Computed values

Compound, Space group, Case, Theory, Remark, Volume per atom [Å3/atom], observed
TiZrO4, Pc, -, MACE-MPA-0 (machine-learned potential), -, 11.4, -
Cu2CoSiTe4, I-42m, -, PET-OMat-S (machine-learned potential), not the ground state, 26.3, -
SrBiCuS3, Cmcm, -, BLYP, -, 25.0, -
CsSnI2Br, P4/mmm, -, revPBE, -, 49.2, -
rutile MoO2, P42/mnm, -, PET-OMat-S (machine-learned potential), -, 12.0, volume = 11.02 Å³/atom (diffraction)
Al3InN4, Cm, -0.75% uniaxial strain along [010], r2SCAN, -, 11.6, -
low cristobalite (SiO2), -, at 5 GPa, Tersoff (force field), -, 13.7, SiO2 (P41212) at ambient pressure: volume = 14.27 Å³/atom (diffraction)
Ni2SSe, P4mm, -, rev-vdW-DF2, -, 17.0, -